Computed values

intermetallic CuMo₇ (No. 123) by r2SCAN-L => density of states within about 0.2 eV of the Fermi energy 0.887 states/eV per atom
intermetallic MgYIr₄ (No. 216) by SCAN+rVV10 => density of states within about 0.2 eV of the Fermi energy 0.893 states/eV per atom
intermetallic Pt₂CuAl (No. 10), uniaxial strain ε = -1% along [001] by DFT-PBEsol => density of states within about 0.2 eV of the Fermi energy 0.506 states/eV per atom, Fermi velocity averaged over the Fermi surface 4.886 10⁵ m/s, ΔE vs. the undeformed cell 0.620 meV atom⁻¹, uniaxial stress (+ tensile, − compressive) -1.274 GPa
La4CuAg2In (R-3m) by DFT-PBEsol => density of states within about 0.2 eV of the Fermi energy 1.010 states/eV per atom
intermetallic CuSnBi₂ (No. 122) by SOGGA11 => density of states within about 0.2 eV of the Fermi energy 0.493 states/eV per atom
intermetallic CoPd (No. 221) by mBEEF (remark: doubtful: the run may have ended in a false, metastable or unconverged electronic or spin state) => density of states within about 0.2 eV of the Fermi energy 1.894 states/eV per atom, Fermi velocity averaged over the Fermi surface 2.003 10⁵ m/s, spin polarisation near the Fermi level -91.48 %, maximum site-projected spin moment 2.188 Bohr magnetons [observed: CoPd (alloy, Fm-3m): ordered moment = 2 μB (for Co, neutron diffuse scattering)]
ScTi₂FeO₆ (scandium titanium iron oxide) (No. 146) by DFT-PBEsol => density of states within about 0.2 eV of the Fermi energy 0.387 states/eV per atom, spin polarisation near the Fermi level -98.92 %, maximum site-projected spin moment 3.405 Bohr magnetons
Y₄Sb₃S (No. 25), +1.5% (100) biaxial strain by HSE12s => density of states within about 0.2 eV of the Fermi energy 0.286 states/eV per atom
Rh₂B₃ (rhodium boride) (No. 194) by DFT-r2SCAN => density of states within about 0.2 eV of the Fermi energy 0.386 states/eV per atom
LaAgGa2Al (I-4m2) by WC => density of states within about 0.2 eV of the Fermi energy 0.266 states/eV per atom
Ti (P6/mmm), +1% uniaxial strain along [0001], other dimensions held by TPSS (remark: doubtful: the average over energy may be far from the value at the Fermi level itself, and can even change the other way) => density of states within about 0.2 eV of the Fermi energy 0.974 states/eV per atom
intermetallic TaAg₂ (No. 181) by rev-vdW-DF2 => density of states within about 0.2 eV of the Fermi energy 0.622 states/eV per atom
intermetallic Mn₂Al (No. 139) by optPBE-vdW => density of states within about 0.2 eV of the Fermi energy 0.961 states/eV per atom, Fermi velocity averaged over the Fermi surface 2.074 10⁵ m/s, Voigt–Reuss–Hill shear modulus 124.6 GPa, Young's modulus E in the Hill approximation 310.3 GPa, elastic stiffness coefficient c11 346.7 GPa, elastic stiffness coefficient c12 113.3 GPa
TiAl3-type VPt₃, +1.5% (100) biaxial strain by OFR2 => density of states within about 0.2 eV of the Fermi energy 0.835 states/eV per atom, Fermi velocity averaged over the Fermi surface 3.594 10⁵ m/s, spin polarisation near the Fermi level 36.67 %, maximum site-projected spin moment 1.027 Bohr magnetons [observed: unstrained VPt3 (phase not stated): ordered moment = 1 μB (for V, 1.7 K, atomically ordered)]
K₂IrBr₆ (potassium iridium bromide) (No. 225) by HSE12s => density of states within about 0.2 eV of the Fermi energy 0.910 states/eV per atom
V₂MoO₆ (vanadium molybdenum oxide) (No. 162), using the Ta₂MoO₆ cell parameters by revTPSS (remark: doubtful: the average over energy may be far from the value at the Fermi level itself, and can even change the other way) => density of states within about 0.2 eV of the Fermi energy 0.375 states/eV per atom